Within r²SCAN+U, Fe3F8 in #12 is found to have a calculated least direct gap of 2.19 eV.
Within DFT-PBE, PdCuO2 in #53 is found to have a volume of 12.0 Å³ per atom.
SrPd2Cd in R-3m was studied in DFT-r2SCAN, where its bulk modulus equals 82 GPa.
CaIrSb in Pnma was studied in DFT-r2SCAN, where its net moment equals 0.00 μB per atom.
Experiment gives Cu3VO4 (I-42m) an optical gap of 1.17 eV (roughly, at an unstated temperature, by diffuse reflectance, on a powder). Cu3VO4 in I-42m was studied in DFT-HSE06, where its calculated least direct gap equals 2.00 eV.
ZrCs2F6 in #225 was studied in DFT-HSE06, where its calculated band gap equals 9.41 eV.
Within DD-r²SCANH with spin-orbit coupling, β2-ThNa2F6 is found to have an excess of the least direct gap over the band gap by DD-r2SCANH of 0.13 eV.
Fe2Mn7O10 in #3 was studied in r²SCAN+U, where its volume equals 13.6 Å³ per atom.